Simulation summary

| compound | symmetry | functional | volume [Å³/atom] | measured |
|---|---|---|---|---|
| TlH2PO4 | Pca2_1 | r2SCAN+rVV10 | 12.7 | TlH2PO4 (P21/c): volume = 13.37 Å³/atom (300 K, diffraction) |
| ThPCl | P4/nmm | r2SCAN+rVV10 | 27.8 | - |
| A15 Nb3Al | - | r2SCAN | 17.4 | - |
| Li3Sc3Ge2As | P-62m | PBEsol | 16.9 | - |
| NaNbMoO6 | R3 | r2SCAN | 12.8 | - |
| CsTlI3 | Cm | r2SCAN+rVV10 | 47.1 | - |
| LaNbN2S | P4mm | PBE | 18.2 | - |
| NaZrMnH6 | F-43m | r2SCAN | 7.7 | - |
| KYO2 | P63/mmc | r2SCAN+rVV10 | 15.8 | - |
| Mg2SBr2 | P-3m1 | r2SCAN+rVV10 | 22.7 | - |
| NaAlSi2O6 jadeite | - | r2SCAN | 10.1 | volume = 10.03 Å³/atom (184 K, diffraction) |
| MgF2 | I4_1/amd | r2SCAN+rVV10 | 11.8 | MgF2 (P42/mnm): volume = 10.73 Å³/atom (diffraction) |
| LaTeCl | Pnma | r2SCAN+rVV10 | 28.2 | - |
| SrF2 | P-62m | r2SCAN | 14.5 | SrF2 (Fm-3m): volume = 16.26 Å³/atom (diffraction) |
| Dy3CuSiSe7 | P6_3 | r2SCAN+rVV10 | 22.5 | - |
| BaGaSnH | P3m1 | r2SCAN+rVV10 | 24.0 | - |
| Sr3Ir(CN)3 | P6_3/m | r2SCAN | 18.5 | - |
| CoNiBeSi | F-43m | r2SCAN | 9.7 | - |
| WO2Cl2·H2O | Pmn2_1 | r2SCAN+rVV10 | 14.9 | - |
| KPt2In6Ga3 | P6/mmm | r2SCAN | 22.8 | - |
| Na3TeF | Pm-3m | HSE06+D3 | 18.9 | - |
| TiAu2 | I4/mmm | r2SCAN | 16.9 | volume = 16.74 Å³/atom (diffraction) |
| PbBiO2Br | P3m1 | r2SCAN | 21.5 | - |
| Sr2PtBi | I4/mmm | r2SCAN+rVV10 | 29.2 | - |